Calculated properties

[DFT-r2SCAN] w-boron nitride, -4.5% [11-20] uniaxial strain (remark: without LO-TO splitting): top zone-centre optical mode = 1173 1/cm [experiment: unstrained BN (hexagonal, AA' stacking, P63/mmc): highest zone-centre phonon 1366 cm⁻¹ (Raman spectroscopy)]
[DFT (LDA)] cubic PtNi [Pm-3m], constrained to the NiAl lattice (remark: without LO-TO splitting): top zone-centre optical mode = 276 1/cm
[DFT-HSE06] tetragonal RuMoVTa [P4mm], +1% isotropic strain within the (100) plane (remark: without LO-TO splitting): top zone-centre optical mode = 327 1/cm
[DFT-PBEsol] tetragonal Al2In2P3As [P-4m2], constrained to the In2Ga2P3As lattice (remark: without LO-TO splitting): top zone-centre optical mode = 416 1/cm
[PET-OMAD-S (machine-learned potential)] tetragonal HgMgS2 [P-4m2] (remark: without LO-TO splitting): top zone-centre optical mode = 346 1/cm
[PET-MAD-S 1.6 (machine-learned potential)] tetragonal Sn2Hf [I4/mcm] (remark: without LO-TO splitting): top zone-centre optical mode = 196 1/cm
[HSE06+D3] AlBrI2 [Cm] (remark: without LO-TO splitting): top zone-centre optical mode = 445 1/cm
[DFT-r2SCAN] YAlSn [P-6m2] (remark: without LO-TO splitting): top zone-centre optical mode = 331 1/cm